BeZn3Se4 (R3m, #160) by HSE06 hybrid DFT → volume 22 Å³ per atom
ordered NaAl0.5Ga0.5Te2 (I-42m, #121) by vdW-DF-C09 → volume 28 Å³ per atom
Ni2AuCd (P4/mmm, #123), uniaxially strained by +0.5% along [100] by HSE06 hybrid DFT → volume 14 Å³ per atom
MgNiO2 (Pmmm, #47) by HSE06 hybrid DFT → volume 9 Å³ per atom
SrCuPb (P63/mmc) by GGA-PBEsol → volume 26 Å³ per atom
Ba9TeSe2 (C2/m, #12) by r2SCAN meta-GGA → volume 56 Å³ per atom
scheelite CaWO4, uniaxially strained by -1.5% along [001] by GGA-PBEsol → volume 13 Å³ per atom [experiment: unstrained CaWO4 (I41/a): volume 13.03 Å³/atom (diffraction)]
Cu2GaAl3 (P-4m2) by WC → volume 16 Å³ per atom
Li6Cl2IBr3 (P1, #1) by GGA-PBEsol → volume 24 Å³ per atom
Pb3SeTe2 (Immm), +1% biaxial strain in the (001) plane by r2SCAN meta-GGA → volume 33 Å³ per atom
Al2B3As3Sb2 (Imm2, #44), P = 8 GPa by HSE06 hybrid DFT → volume 18 Å³ per atom
B2NP (P3m1, #156), (10-10) in-plane biaxial strain of +3% by GFN1-xTB (tight binding) → volume 9 Å³ per atom
MgIn (P4/mmm, #123) by r2SCAN meta-GGA → volume 23 Å³ per atom [experiment: volume 23.03 Å³/atom (diffraction)]
Ru2Ni (I4/mmm) by vdW-DF-C09 → volume 13 Å³ per atom
InSbV2O8 (P2, #3) by r2SCAN meta-GGA → volume 19 Å³ per atom
Zr2Ag3Ge (Pmm2, #25) by N12 → volume 18 Å³ per atom